Calculated properties

orthorhombic NiPt$_3$Co$_4$ (010) surface (Immm), 5.6-Å-thick slab
functional: HISS
remark: doubtful: the cells may be in different spin or electronic states, so their differences needn't come from the stated change
magnetic moment per atom: 1.32 μ_B/atom

rhombohedral ZnPt$_2$Rh (11-20) surface (R-3m), 9.6-Å-thick slab
functional: HISS
magnetic moment per atom: 0.49 μ_B/atom

SrMnTeO6 (P312)
functional: r2SCAN meta-GGA
magnetic moment per atom: 0.33 μ_B/atom

tetragonal IrCs$_2$ClBr$_5$ (I4mm)
functional: SCAN+rVV10
magnetic moment per atom: 0.11 μ_B/atom

tetragonal CrHf$_2$N$_3$ (001) surface (I4/mmm), 19.7-Å-thick slab
functional: r2SCAN meta-GGA
magnetic moment per atom: 0.49 μ_B/atom

Ni$_2$Co, (0001) surface slab, parent-cubic {111} orientation, thickness of about 12 Å, with replacement of the outermost nickel by copper
functional: PBEsol+SOC
magnetic moment per atom: 0.74 μ_B/atom

tetragonal PdRhFe (100) surface (P4/nmm), 4.0-Å-thick slab
functional: GGA-PBEsol
magnetic moment per atom: 1.26 μ_B/atom

LiFeTi2O6 (R3)
functional: PBEsol+SOC
remark: not the ground state
magnetic moment per atom: 0.50 μ_B/atom

rhombohedral PdCo$_4$ (R-3m)
functional: r2SCAN meta-GGA
magnetic moment per atom: 1.55 μ_B/atom

FeNi2 (Cmcm)
functional: GGA-PBEsol
magnetic moment per atom: 1.30 μ_B/atom
observed: FeNi2 (alloy, Fm-3m): saturation moment per atom = 1.444 μB (2 K, SQUID)

monoclinic NiPt$_5$ (Pm)
functional: PBEsol+SOC
magnetic moment per atom: 0.24 μ_B/atom

Fe5Al4Si (P4/mmm)
functional: LDA+SOC
magnetic moment per atom: 0.20 μ_B/atom

tetragonal AlCo$_2$Ti$_3$ (110) surface (P4/mmm), 8.0-Å-thick slab
functional: GGA-PBEsol
magnetic moment per atom: 0.00 μ_B/atom

orthorhombic NpI$_3$ (Cmcm), atomically thin sheet, 2 layers thick
functional: rVV10
magnetic moment per atom: 1.00 μ_B/atom

Sr2CuCrO3S (P4/nmm)
functional: EV93
magnetic moment per atom: 0.38 μ_B/atom

TlNiGaF6 (P312), (11-20) surface, 5.2 Å film
functional: r2SCAN meta-GGA
magnetic moment per atom: 0.22 μ_B/atom